First-principles data

When beta-AgI is calculated with r²SCAN, the theoretical electronic band gap is 1.86 eV. In experiments on it, the band gap is 2.8 eV.
We ran PBE+D3(BJ) on CdI2-type SnSe2 (uniaxial strain ∥ [1-100]: +1%) and found that its theoretical electronic band gap is 0.29 eV. When SnSe2 (P-3m1) is measured, the band gap is 1.03 eV (n-type).
We ran HSE06@PBE on perovskite CsCdF3 (+2% (001) biaxial strain, out-of-plane dimension fixed) and found that its theoretical electronic band gap is 5.21 eV.
When ordered Cd0.5Hg0.5Se0.5Te0.5 [R3m] (under 1 GPa pressure) is calculated with HSE06+D3(BJ), the theoretical electronic band gap is 0.35 eV.
When BiVSe2Te2 [P2/m] is calculated with r²SCAN, the theoretical electronic band gap is 0.00 eV.
When ordered Sn0.5Si0.5P [R3m] is calculated with LDA, the theoretical electronic band gap is 0.40 eV.
When ordered CrP0.5As0.5 [P-6m2] is calculated with PBE, the theoretical electronic band gap is 0.00 eV.
When a sheet of PtS2 (+4.8% biaxial strain in its plane) is calculated with HSE06@PBE, the theoretical electronic band gap is 2.08 eV.
When ordered Mg0.375Cd0.625O [Pm] (in the unit cell of Mg3Zn5O8) is calculated with LDA, the theoretical electronic band gap is 0.70 eV.
We ran HSE06 on a 2D sheet of WSeTe and found that its theoretical electronic band gap is 1.97 eV.
We ran PBEsol on MnP-type ZrTe [Pnma] (+1% uniaxial strain along [100]) and found that its theoretical electronic band gap is 0.00 eV.
When cubic Cs3Sb is calculated with PBE, the theoretical electronic band gap is 0.61 eV. When it is measured, the band gap is 1.6 eV (DO3).
We ran r²SCAN on ordered In0.5Ga0.5P0.5Sb0.5 [R3m] and found that its theoretical electronic band gap is 0.40 eV.
When ZrSSe [P3m1] (in the unit cell of SnSSe) is calculated with HSE06@PBE, the theoretical electronic band gap is 1.50 eV. Experimentally, unstrained ZrSSe (alloy, P-3m1) has a band gap of 1.32 eV (optical absorption).
When SiBr3 [C2/m] (+2.25% shear strain between [100] and [010]) is calculated with rev-vdW-DF2, the theoretical electronic band gap is 3.78 eV.
We ran PBEsol on Ge2CO6 [C2] and found that its theoretical electronic band gap is 3.66 eV.
When Ca2ScNbO6 [P4/mmm] is calculated with PBEsol, the theoretical electronic band gap is 1.37 eV.
When SiGe [Cm] is calculated with HSE06@PBE, the theoretical electronic band gap is 1.04 eV. In the lab, Si0.5Ge0.5 (alloy, amorphous) shows an optical gap of 1.43 eV (film, hydrogenated a-Si,Ge:H, about 50 at.% Ge, magnetron sputtered, Tauc plot).
When NaNbO3 [Pnma] is calculated with HSE06@PBE, the theoretical electronic band gap is 4.11 eV. Experimentally, NaNbO3 (Pbcm) has a band gap of 3.28 eV (approximate).
We ran LDA on S [P3121] and found that its theoretical electronic band gap is 1.29 eV. Experiment gives S (Fddd) a band gap of 2.65 eV (298 K).
When ordered Ga0.5Al0.5P0.5As0.5 [R3m] (biaxially strained by -0.5% in the (11-20) plane) is calculated with HSE06@PBE, the theoretical electronic band gap is 1.89 eV.
When AuInAsBr [P3m1] is calculated with rSCAN, the theoretical electronic band gap is 0.00 eV.
We ran HSE06@PBE on ordered Hg0.5Zn0.5S [P63mc] and found that its theoretical electronic band gap is 1.44 eV.
When ordered KTa0.5Nb0.5O3 [Pm] is calculated with HSE03, the theoretical electronic band gap is 3.07 eV. Measurements on KTa0.5Nb0.5O3 (alloy) find a band gap of 3.6 eV.
We ran HSE06 on a 2D sheet of ordered Hf0.5Zr0.5S2 (in-plane strain: +2%, biaxial) and found that its theoretical electronic band gap is 2.17 eV.
We ran PBE+D3 on ordered Mg0.25Zn0.75S0.5Se0.5 [P3m1] and found that its theoretical electronic band gap is 1.58 eV.
We ran HSEsol on NaFeS2 [P41212] and found that its theoretical electronic band gap is 2.10 eV.
When BiSbSe3 [R3m] is calculated with r²SCAN0 (remark: doubtful: the step to a band edge, which was taken from another method's bands, may not hold here), the theoretical electronic band gap is 0.84 eV.
We ran LDA on TiSiC2 [P3m1] and found that its theoretical electronic band gap is 1.07 eV.
When BaAl2HfO6 [R32] is calculated with LDA, the theoretical electronic band gap is 3.24 eV.
We ran HSE06@PBE on alpha-cristobalite-like CO2 [P41212] and found that its theoretical electronic band gap is 9.02 eV.
We ran HSE06@PBE on rutile-type ZrO2 [P42/mnm] and found that its theoretical electronic band gap is 5.61 eV. In the lab, ZrO2 (phase not stated) shows a band gap of 5.7 eV (approximate).